trigonal Ge3SbI5 in P3m1, trigonal; r2SCAN+rVV10; energy of formation -0.21 eV per atom
tetragonal LaNi2B2C (lanthanum nickel borocarbide) in I4/mmm, tetragonal; DFT (PBE); volume 11.8 Å³ per atom
monoclinic MnVO4 in Pc, monoclinic; r2SCAN+U; volume 10.1 Å³ per atom
NiFe2F6 in C2/m, transition: Curie; r2SCAN+U fit to orders; mean-field Curie temperature by the fit to orders 50 K; Curie-Weiss temperature by the fit to orders -18 K; magnon bandwidth by the fit to orders 16 meV; spin-wave stiffness by the fit to orders 21 meV Å²
Li3InCl6 in P1; r2SCAN+rVV10; density 2.92 g/cm³; energy above competing phases 24 meV/atom; cohesive energy 3.37 eV/atom
Ba2YbCl6 in P-3m1; hybrid DFT (HSE06); calculated band gap 3.50 eV
tetragonal LaNi4Ga2As2 in I4/mmm, tetragonal; DFT (r2SCAN); bulk modulus 121 GPa
orthorhombic PbPoS3 in Pnma, orthorhombic; DFT (r2SCAN); energy of formation -0.26 eV per atom
cubic LuMgIrPd in F-43m, cubic; DFT (PBE); net moment 0.00 μB per atom
tetragonal MnRhZn in I4mm, tetragonal; DFT (r2SCAN); net moment 0.00 μB per atom
orthorhombic ordered Sr0.5Ca0.5I2 in Imma, orthorhombic; r2SCAN+rVV10; net moment 0.00 μB per atom
tetragonal LaOBr (lanthanum oxybromide) in P4/nmm, tetragonal; DFT (PBE); volume 24.7 Å³ per atom [experimental value: volume = 21.31 Å³/atom (diffraction)]
rhombohedral LiTl2O2F3 in R-3m, rhombohedral; hybrid DFT (HSE06); calculated band gap 1.80 eV
orthorhombic MnRh2 in Pnma, orthorhombic; DFT (r2SCAN); energy of formation -0.27 eV per atom
tetragonal MnFeCo3 in I4mm, tetragonal; DFT (r2SCAN); net moment 2.34 μB per atom
Hg3Cd2O4 in C2/m; hybrid DFT (HSE06); calculated least direct gap 1.78 eV
Ca2Ni3Mn2O12 in P-1; r2SCAN+U; energy of formation -1.70 eV per atom
orthorhombic I (iodine) in Ccce, orthorhombic; r2SCAN+D3; density 5.11 g/cm³; energy above competing phases 38 meV/atom; states at Fermi level 0.11 per eV per atom [experimental value: I (Cmce): density = 4.95 g/cm³ (printed as specific gravity)]
monoclinic KCr3SeS4 in C2/m, monoclinic; DFT (r2SCAN); density 3.71 g/cm³; energy above competing phases 30 meV/atom; cohesive energy 3.96 eV/atom
monoclinic ThSnF6 in P2, monoclinic; DFT (r2SCAN); volume 16.7 Å³ per atom
tetragonal YRu2P2 in I4/mmm, tetragonal; DFT (PBE); energy of formation -1.05 eV per atom
alpha-molybdenum disilicide in I4/mmm, tetragonal; DFT (PBEsol); energy of formation -0.60 eV per atom [experimental value: formation enthalpy = -132 kJ/mol, or -0.455 eV/atom (298 K, Knudsen effusion)]
trigonal SmAgTe2 in P-3m1, trigonal; HSEsol (remark: 4f levels left out); calculated least direct gap 1.39 eV
orthorhombic Mn3VF8 in Cmmm, orthorhombic; r2SCAN+U; calculated least direct gap 1.97 eV
Na2LiAgF6 in Fm-3m; DFT (r2SCAN); largest atomic moment 0.97 μB; magnetisation 0.00 T; lead of parallel spins over the best other order -15 meV per magnetic atom
rhombohedral Be2Cr3F13 in R-3m, rhombohedral; r2SCAN+U; calculated least direct gap 3.27 eV
trigonal RbAu3Se2 in P-3m1, trigonal; DFT (r2SCAN); density 7.77 g/cm³; energy above competing phases -23 meV/atom; cohesive energy 3.18 eV/atom
monoclinic Pb2YSbO6 in C2/c, monoclinic; DFT (r2SCAN); calculated band gap 3.31 eV
triclinic La3CO2I3 in P-1, triclinic; r2SCAN+rVV10; calculated band gap 0.62 eV
monoclinic Li3Ge in C2/m, monoclinic; DFT (PBE); density 2.55 g/cm³; energy above competing phases 11 meV/atom; cohesive energy 2.48 eV/atom; states at Fermi level 0.25 per eV per atom
cubic MnFe6NiN2 in Fm-3m, cubic; DFT (r2SCAN); largest atomic moment 3.65 μB; magnetisation 2.13 T; size of the spin polarisation at Fermi level 71 %; lead of parallel spins over the best other order 58 meV per magnetic atom
hexagonal RbAgTe in P63/mmc, hexagonal; DFT (r2SCAN); volume 34.5 Å³ per atom